First-principles data

Pd2Te3 (R-3m) by the Boltzmann equation for a metal (r2SCAN, scaled by Ziman's formula, with PBEsol's spin-orbit correction) -> phonon-limited resistivity at 77 K by Ziman's formula in r2SCAN, with any correction for spin-orbit coupling 6.47 μΩ cm
copper vanadium fluoride (CuVF6) (P-1) by r2SCAN meta-GGA -> largest atomic moment 0.75 μB, magnetisation 0.00 T, lead of parallel spins over the best other order -38 meV per magnetic atom
praseodymium gallium selenide (Pr4GaSe3) (Pm-3m) by r2SCAN meta-GGA -> volume 27.8 Å³ per atom
AlSe3Si (P-31m) by r2SCAN+D4 -> magnetic moment 0.00 μB per atom
strontium rhodium phosphide (SrRh5P2) (Immm) by r2SCAN meta-GGA -> bulk modulus 166 GPa
strontium titanium nitride (SrTiN2) (P4/nmm) by full matrix elements in PBEsol, on HSE06's bands -> electron mobility from full matrix elements 190 cm²/(V s), hole mobility from full matrix elements 63 cm²/(V s)
Cu2GeHgS3Se (Cm) by HSE06 hybrid DFT -> calculated band gap 0.94 eV
Sc4Bi2O (I4/mmm) by r2SCAN meta-GGA -> shear modulus 40 GPa, Young's modulus 102 GPa
La2Hg3 intermetallic (Cmcm) by r2SCAN meta-GGA -> bulk modulus 53 GPa
Sr3Hg2 intermetallic (P4/mbm) by r2SCAN meta-GGA -> magnetic moment 0.00 μB per atom
kesterite-type copper zinc tin selenide by HSE06 with spin-orbit coupling -> calculated band gap 0.73 eV; vs experiment: band gap 1.0 eV
yttrium bismuth oxide (YBiO3) (R3c) by HSE06 hybrid DFT -> calculated band gap 4.47 eV; vs experiment: YBiO3 (defective fluorite-type cubic, Fm-3m): smallest direct gap 3.6 eV (film, spectroscopic ellipsometry and optical transmission)
lanthanum oxysulphate (C2/c) by HSE06 with spin-orbit coupling -> excess of the least direct gap over the band gap by HSE06 with spin-orbit coupling 0.17 eV, narrowing of HSE06's band gap by spin-orbit coupling 0.00 eV
As3BaGaGe2 (Pnma) by r2SCAN+rVV10 -> volume 24.3 Å³ per atom
Cu2BeSiTe4 (I-42m) by Boltzmann equation in r2SCAN -> share of the lattice thermal conductivity that is tunnelling between modes at 300 K by the Boltzmann equation in r2SCAN 0.63 %, ratio of the best direction's lattice thermal conductivity to the worst's at 300 K by the Boltzmann equation in r2SCAN 1.29, lattice thermal conductivity in its worst direction at 300 K by the Boltzmann equation in r2SCAN 11.19 W/(m K), mean width of the phonons, as a share of their frequency, at 300 K by the Boltzmann equation in r2SCAN 0.90 %, mean lattice thermal conductivity at 300 K by the Boltzmann equation in r2SCAN 13.35 W/(m K)
AsInTeZn (I212121), temperature: 300 by r2SCAN meta-GGA -> lattice thermal conductivity along c at 300 K by the Boltzmann equation in r2SCAN 6.38 W/(m K)
BaAl2Sb2O7 (R32) by r2SCAN meta-GGA -> lattice thermal conductivity in r2SCAN at 300 K in the best direction 3.18 W/(m K)
iron arsenide (FeAs4) (P21/c) by r2SCAN meta-GGA -> lattice thermal conductivity along a at 300 K by the Boltzmann equation in r2SCAN 12.40 W/(m K), lattice thermal conductivity along b at 300 K by the Boltzmann equation in r2SCAN 10.70 W/(m K), lattice thermal conductivity along c at 300 K by the Boltzmann equation in r2SCAN 11.33 W/(m K), free path beyond which half of the heat is carried at 300 K by the Boltzmann equation in r2SCAN 94.4 nm, mean lattice thermal conductivity with one isotope of each element at 300 K by the Boltzmann equation in r2SCAN 11.50 W/(m K), share of the heat-carrying phonons' scattering that is by four-phonon collisions at 300 K by the Boltzmann equation in r2SCAN 2.5 %
O4TeZn (P2/c), temperature: 300, grain: 20, mass of: Zn, mass: 127.6 by Boltzmann equation in PET-MAD, on a structure that the potential relaxed and DFT didn't, with Zn's mass set to 127.6 -> mean lattice thermal conductivity in grains of 20 nm at 300 K by the Boltzmann equation in a learned potential, with one element's mass changed 2.62 W/(m K)
TcZnSn4 intermetallic (I4/mcm), (100) slab by r2SCAN meta-GGA -> work function 4.46 eV
cadmium iodide (Cd3I2) (Fddd) by r2SCAN+D4 -> density 5.27 g/cm³, energy above competing phases 167 meV/atom
lithium silver fluoride (LiAg6F12) (R-3) by r2SCAN meta-GGA (remark: the magnetic order is undecided) -> largest atomic moment 0.49 μB, magnetisation 0.22 T, size of the spin polarisation at Fermi level 100 %, lead of parallel spins over the best other order 4 meV per magnetic atom
cubic zirconium oxide sulfide by HSE06 with spin-orbit coupling -> calculated band gap 3.47 eV
S3Se3Zr2 (Pm) by DD-r2SCANH with spin-orbit coupling -> calculated band gap 1.49 eV